First-principles data

zinc blende boron phosphide (F-43m) | r2SCAN meta-GGA | frequency of the most intense Raman mode above 50 cm⁻¹ 819 1/cm | differential Raman cross-section per unit volume of the most intense peak above 50 cm⁻¹ 2685.5 10⁻⁹ per cm and steradian | total Raman scattering efficiency above 50 cm⁻¹ (excluding LO modes) 2685.5 10⁻⁹ per cm and steradian | strongest-peak-to-total Raman area ratio A_peak/A_total 100 % | highest zone-centre vibrational wavenumber excluding the longitudinal-optical (LO) shift 819 1/cm [measured: highest zone-centre phonon 794 cm⁻¹ (zinc blende, 300 K, Raman scattering)]
SrC2 (strontium carbide) (Cmce) | r2SCAN meta-GGA | frequency of the most intense Raman mode above 50 cm⁻¹ 1905 1/cm | differential Raman cross-section per unit volume of the most intense peak above 50 cm⁻¹ 609.8 10⁻⁹ per cm and steradian | total Raman scattering efficiency above 50 cm⁻¹ (excluding LO modes) 1124.9 10⁻⁹ per cm and steradian | strongest-peak-to-total Raman area ratio A_peak/A_total 54 % | highest zone-centre vibrational wavenumber excluding the longitudinal-optical (LO) shift 1907 1/cm [measured: SrC2 (I4/mmm): highest zone-centre phonon 1850 cm⁻¹ (powder)]
TeO2 (tellurium dioxide) (P2_12_12_1) | r2SCAN+D4 (remark: with a line 75% as strong at 423 cm⁻¹) | frequency of the most intense Raman mode above 50 cm⁻¹ 676 1/cm
InSbS3 (Pnma) | r2SCAN+rVV10 (remark: with a line 69% as strong at 52 cm⁻¹) | frequency of the most intense Raman mode above 50 cm⁻¹ 288 1/cm
TiSnF6 (P1) | r2SCAN meta-GGA | frequency of the most intense Raman mode above 50 cm⁻¹ 624 1/cm | differential Raman cross-section per unit volume of the most intense peak above 50 cm⁻¹ 87.0 10⁻⁹ per cm and steradian | total Raman scattering efficiency above 50 cm⁻¹ (excluding LO modes) 637.8 10⁻⁹ per cm and steradian | strongest-peak-to-total Raman area ratio A_peak/A_total 14 % | highest zone-centre vibrational wavenumber excluding the longitudinal-optical (LO) shift 694 1/cm
SrLaVO5 (P2_1/c) | r2SCAN meta-GGA (remark: with a line 68% as strong at 341 cm⁻¹) | frequency of the most intense Raman mode above 50 cm⁻¹ 928 1/cm
BaC2 (Cmce) | r2SCAN meta-GGA (remark: with a line 84% as strong at 174 cm⁻¹) | frequency of the most intense Raman mode above 50 cm⁻¹ 1890 1/cm